Task: estimate the PET-OMAD-S+D3(BJ) (machine-learned potential) result for HfSSe (P3m1).
Answer: V/N 21.4 Å³ per atom

Task: estimate the PBEsol+D3 result for ordered Cs$_{0.75}$Rb$_{0.25}$Au (Pm$\bar{3}$m).
Answer: formation energy from the elements 0.20 eV/atom

Q: What does GGA-PBEsol give for PtMn (Pm$\bar{3}$m) (keeping the NiMn lattice)?
A: The magnetization M is 1.85 Bohr magnetons per atom.

Q: What does HISS give for Mo$_7$Ag (P4/mmm)?
A: The density of states N(E) averaged over approximately E$_F$ ± 0.2 eV is 0.646 states/eV per atom.

Q: What does r²SCAN give for Al3GaS4Se2 (Cm)?
A: The harmonic average of the effective mass of holes over crystal directions is 1.973 mₑ.

Task: estimate the GGA-PBEsol result for KGaO$_2$ (I$\bar{4}$2d).
Answer: C13 52.17 GPa, C33 60.69 GPa, C44 38.48 GPa, Hill-averaged Poisson ratio 0.309, polycrystalline P-wave velocity 5.170 km s⁻¹ and shear sound speed (polycrystalline) 2.719 km s⁻¹

Q: What does PET-OMAD-S (machine-learned potential) give for In$_2$Al$_2$AsSb$_3$ (P3m1)?
A: The lowest q = 0 optical phonon frequency ν$_{opt}$ (minus sign if imaginary) is 30.72 cm^-1, the average κ$_L$ at 300 K is 8.539 W m⁻¹ K⁻¹, the κ$_{lat}$ ⊥ c at 300 K is 9.649 W m⁻¹ K⁻¹, the κ$_L$ along the c axis at 300 K is 6.321 W m⁻¹ K⁻¹ and the average κ$_L$ at 300 K (isotopically pure) is 8.591 W m⁻¹ K⁻¹.

Q: What does GGA-PBEsol give for ordered Sn$_{0.25}$Ge$_{0.125}$Si$_{0.625}$ (P3m1) (+1.6% (0001) biaxial strain)?
A: The V/N is 24.3 Å³ per atom.

Q: What does GGA-PBEsol give for Mg$_2$ZnS$_2$Te (Cmc2$_1$)?
A: The V/N is 24.3 Å³ per atom.

Q: What does PET-OMat-S (machine-learned potential) give for YPt$_2$B$_2$C (I4/mmm)?
A: The VRH shear modulus G is 83.00 GPa, the Young's modulus (Voigt–Reuss–Hill average) is 219.3 GPa, the C11 is 293.1 GPa, the C12 is 167.2 GPa, the C13 is 141.6 GPa and the C33 is 356.9 GPa.

Task: estimate the PET-OMat-S (machine-learned potential) result for Pb$_4$SSe$_2$Te (P2/m) (-0.8% (001) biaxial strain).
Answer: E$_{strain}$ 0.634 meV/atom and mean in-plane stress (negative in compression) -0.420 GPa

Task: estimate the MACE-MPA-0 (machine-learned potential) result for anti-Ruddlesden–Popper Ca$_4$Bi$_2$O.
Answer: lowest q = 0 optical phonon frequency ν$_{opt}$ (minus sign if imaginary) 58.82 cm^-1

Task: estimate the GGA-PBEsol result for Na$_2$MgZrS$_4$ (P2/m).
Answer: V/N 19.8 Å³ per atom

Q: What does HISS give for Cd2Hg2SeS3 (C2)?
A: The calculated minimum vertical band gap is 1.492 eV.

Q: What does GGA-PBEsol give for Na2TiF6 (P-62m)?
A: The formation energy from the elements is -3.04 eV/atom.

Q: What does MS2 give for Ti2AlRh (P4/mmm)?
A: The density of states N(E) averaged over approximately E$_F$ ± 0.2 eV is 1.048 states/eV per atom and the ⟨v$_F$⟩ is 3.282 10⁵ m/s.

Task: estimate the HSE06 result for L10 FePt (uniaxial strain ∥ [100]: +3%).
Answer: density of states N(E) averaged over approximately E$_F$ ± 0.2 eV 0.423 states/eV per atom, electron spin polarization in an energy window around E$_F$ -56.63 %, maximum local spin moment 3.559 μB and uniaxial tensile stress (negative in compression) 2.902 GPa
When FePt (P4/mmm) is measured, the ordered moment is 2.8 μB (for Fe, by neutron diffraction, on a bulk sample).

Task: estimate the r²SCAN result for V$_5$Al (Cmmm).
Answer: intrinsic resistivity at 300 K 57.6 uOhm cm

Task: estimate the GGA-PBEsol result for Cd3Hg2Zn3S8 (P3m1).
Answer: C13 47.54 GPa, C33 119.1 GPa, C44 17.69 GPa, Hill-averaged Poisson ratio 0.357, polycrystalline P-wave velocity 4.125 km s⁻¹ and shear sound speed (polycrystalline) 1.946 km s⁻¹

Task: estimate the rev-vdW-DF2 result for WSSe (R3m) (+1% (0001) biaxial strain).
Answer: calculated minimum vertical band gap 1.620 eV
In the lab, WSSe (alloy, P63/mmc) shows an optical gap of 1.77 eV (1 layer, micro-photoluminescence peak).

Q: What does LDA give for Nb$_2$PtPd (P4/mmm)?
A: The density of states N(E) averaged over approximately E$_F$ ± 0.2 eV is 0.675 states/eV per atom.

Task: estimate the r²SCAN result for BaLaNaS$_3$ (Cmcm).
Answer: formation energy from the elements -2.13 eV/atom

Task: estimate the GGA-PBEsol result for K$_2$OsO$_2$BrCl$_3$ (Fmm2) (remark: doubtful: the cell and its end members may not have kept one structure).
Answer: alloy formation enthalpy from the I4/mmm parent compounds K$_2$OsO$_2$Cl$_4$ and K$_2$OsO$_2$Br$_4$ 2.245 meV/atom

Task: estimate the HSE06+D3 result for V$_2$W$_2$O$_{11}$ (R$\bar{3}$m) (keeping the Ta$_2$W$_2$O$_{11}$ lattice).
Answer: calculated minimum vertical band gap 1.724 eV